Q: What does PET-OMAD-S (machine-learned potential) give for BaCaZn (P4/nmm) (remark: without LO-TO splitting)?
A: The highest-frequency Γ mode without LO–TO splitting is 163 cm⁻¹.

Task: estimate the SOGGA result for monoclinic ordered Sr0.75Ca1.25As (C2) (shear strain of +3.38% between the [010] and [001] directions) (remark: without LO-TO splitting).
Answer: highest-frequency Γ mode without LO–TO splitting 220 cm⁻¹

Task: estimate the PBEsol+D3 result for rhombohedral S3SnSr (R-3c) (remark: without LO-TO splitting).
Answer: highest-frequency Γ mode without LO–TO splitting 347 cm⁻¹

Task: estimate the PET-OMAD-S (machine-learned potential) result for cubic Se4SrY2 (Fd-3m) (remark: without LO-TO splitting).
Answer: highest-frequency Γ mode without LO–TO splitting 208 cm⁻¹

Task: estimate the DFT-PBEsol result for cubic O4PbZn2 (Fd-3m) (remark: without LO-TO splitting).
Answer: highest-frequency Γ mode without LO–TO splitting 592 cm⁻¹

Task: estimate the DFT-r2SCAN result for C40 CrSi2 (at p = 15 GPa) (remark: without LO-TO splitting).
Answer: highest-frequency Γ mode without LO–TO splitting 537 cm⁻¹
When CrSi2 (P6422) at ambient pressure is measured, the highest zone-centre phonon is 456 cm⁻¹ (single crystal, 295 K, circularly polarised Raman).

Task: estimate the DFT-r2SCAN result for cubic Ag3NaS4Ti (P-43m) (remark: without LO-TO splitting).
Answer: highest-frequency Γ mode without LO–TO splitting 382 cm⁻¹

Task: estimate the rVV10 result for trigonal ordered ZrSSe0.5Te0.5 (P3m1) (lattice fixed to that of Pt2S2SeTe) (remark: without LO-TO splitting).
Answer: highest-frequency Γ mode without LO–TO splitting 338 cm⁻¹

Task: estimate the PET-OMat-S (machine-learned potential) result for orthorhombic Al2Mn3Ti6Tl (Cmmm) (lattice fixed to that of Ti6Mn3TlIn2) (remark: without LO-TO splitting).
Answer: highest-frequency Γ mode without LO–TO splitting 278 cm⁻¹

Task: estimate the DFT-PBEsol result for rhombohedral GeMgN2 (R-3m) (+3% biaxial strain parallel to (10-10)) (remark: without LO-TO splitting).
Answer: highest-frequency Γ mode without LO–TO splitting 636 cm⁻¹

Task: estimate the DFT-PBEsol result for orthorhombic ordered In0.2Al0.8Sb0.2As0.8 (Imm2) (+0.5% biaxial strain parallel to (001)) (remark: without LO-TO splitting).
Answer: highest-frequency Γ mode without LO–TO splitting 360 cm⁻¹

Q: What does DFT-PBEsol give for rhombohedral In6O12W (R-3) (-2.4% axial strain in the [0001] direction) (remark: without LO-TO splitting)?
A: The highest-frequency Γ mode without LO–TO splitting is 818 cm⁻¹.

Task: estimate the DFT-r2SCAN result for rhombohedral BNb2 (R3m) (lattice fixed to that of Zr2B) (remark: without LO-TO splitting).
Answer: highest-frequency Γ mode without LO–TO splitting 608 cm⁻¹

Task: estimate the DFT-r2SCAN result for tetragonal ordered Mg0.6Zn0.4Se (I-4m2) (+2% axial strain in the [110] direction) (remark: without LO-TO splitting).
Answer: highest-frequency Γ mode without LO–TO splitting 341 cm⁻¹

Q: What does DFT-r2SCAN give for tetragonal Co4GeMn3 (I4/mmm) (-0.8% biaxial strain parallel to (100)) (remark: without LO-TO splitting)?
A: The highest-frequency Γ mode without LO–TO splitting is 315 cm⁻¹.

Q: What does r²SCAN+D3(BJ) give for trigonal ordered Hf0.25Zr0.75Se1.5Te0.5 (P3m1) (remark: without LO-TO splitting)?
A: The highest-frequency Γ mode without LO–TO splitting is 259 cm⁻¹.